First-principles data

crystal  symmetry  case  method  remark  result  lab value
intermetallic MoNi₇  No. 225  -  MS-PBEl  -  electronic DOS in a window of about ±0.2 eV centered on the Fermi energy 1.078 states/eV per atom; spin polarization around the Fermi energy -34.01 %; maximum local spin moment 0.942 μ_B  -
HfZrNbSb (hafnium zirconium niobium antimonide)  No. 139  -  HSE06  -  electronic DOS in a window of about ±0.2 eV centered on the Fermi energy 0.435 states/eV per atom  -
intermetallic CrMn₂Co  No. 225  -  PBEsol  doubtful  electronic DOS in a window of about ±0.2 eV centered on the Fermi energy 0.380 states/eV per atom; average v_F 3.264 10⁵ m/s; spin polarization around the Fermi energy 26.85 %; maximum local spin moment 2.362 μ_B; magneto-crystalline anisotropy energy per atom (positive values indicate an easy axis) 0.000 meV per atom; magneto-crystalline anisotropy energy (MAE) per volume (positive values favour an easy axis) 0.000 MJ/m³  -
intermetallic Ca₄MgIn₃  No. 166  -  PBEsol+SOC  -  electronic DOS in a window of about ±0.2 eV centered on the Fermi energy 0.485 states/eV per atom  -
In₂CuTiS₄ (indium copper titanium sulfide)  No. 38  -  PBEsol  -  electronic DOS in a window of about ±0.2 eV centered on the Fermi energy 0.557 states/eV per atom  -
NbIrCuAl  P42/mmc  -  SCAN  -  electronic DOS in a window of about ±0.2 eV centered on the Fermi energy 0.454 states/eV per atom  -
iron monoaluminide  No. 221  +1% uniaxial strain parallel to [110]  PBEsol  -  electronic DOS in a window of about ±0.2 eV centered on the Fermi energy 1.103 states/eV per atom; average v_F 3.138 10⁵ m/s; spin polarization around the Fermi energy -73.38 %; maximum local spin moment 0.726 μ_B; energy relative to the unstrained structure 1.019 meV per atom; stress along the uniaxial loading direction (positive for tension) 2.795 GPa  unstrained FeAl (Pm-3m): ordered moment = 0 μB (for Fe)
intermetallic NbCoNiAl  No. 216  -1.5% equibiaxial strain in (001), other strain components zero  PBEsol  -  electronic DOS in a window of about ±0.2 eV centered on the Fermi energy 1.017 states/eV per atom; average v_F 2.089 10⁵ m/s; spin polarization around the Fermi energy -17.80 %; maximum local spin moment 0.391 μ_B; magneto-crystalline anisotropy energy per atom (positive values indicate an easy axis) -0.004 meV per atom; magneto-crystalline anisotropy energy (MAE) per volume (positive values favour an easy axis) -0.046 MJ/m³  -
Hf4TiMo  Amm2  at 2 GPa  OFR2  -  electronic DOS in a window of about ±0.2 eV centered on the Fermi energy 1.144 states/eV per atom  -
Sc₄Sb₂PSe  No. 123  with the lattice vectors of Sc₄As₂PSe  LDA (VWN)  -  electronic DOS in a window of about ±0.2 eV centered on the Fermi energy 0.259 states/eV per atom  -
Ti2Ag5  R-3m  at 3 GPa  MS-PBEl  -  electronic DOS in a window of about ±0.2 eV centered on the Fermi energy 0.546 states/eV per atom  -
intermetallic BaNiPb₃  No. 107  with the lattice vectors of BaNiSn₃  LDA  -  electronic DOS in a window of about ±0.2 eV centered on the Fermi energy 0.343 states/eV per atom  -
ε-Fe₃Ge  -  -2.4% isotropic strain within the (0001) plane  PBEsol  -  electronic DOS in a window of about ±0.2 eV centered on the Fermi energy 0.869 states/eV per atom; spin polarization around the Fermi energy -14.40 %; maximum local spin moment 2.022 μ_B; magneto-crystalline anisotropy energy per atom (positive values indicate an easy axis) 0.036 meV per atom; magneto-crystalline anisotropy energy (MAE) per volume (positive values favour an easy axis) 0.514 MJ/m³; orbital moment m_orb of the most strongly magnetic element 0.047 μ_B  unstrained Fe3Ge (hexagonal kagome, Mn3Sn type, P63/mmc): ordered moment = 2 μB (for Fe)
intermetallic Pd₂CuSn  No. 123  -  HSE06  -  electronic DOS in a window of about ±0.2 eV centered on the Fermi energy 0.351 states/eV per atom; average v_F 8.022 10⁵ m/s  -
InPd₂RuMg₃Ge₂  No. 38  -  PBEsol  -  electronic DOS in a window of about ±0.2 eV centered on the Fermi energy 0.426 states/eV per atom; VRH shear modulus G 40.52 GPa; polycrystalline Young's modulus (Hill) 107.8 GPa; ν_VRH 0.331; polycrystalline P-wave velocity 4.719 km s⁻¹; polycrystalline transverse sound velocity 2.374 km s⁻¹  -
intermetallic W₄CoAl₃  No. 8  with the lattice vectors of Ti₄CoAl₃  HISS  -  electronic DOS in a window of about ±0.2 eV centered on the Fermi energy 0.337 states/eV per atom; spin polarization around the Fermi energy 12.52 %; maximum local spin moment 1.962 μ_B  -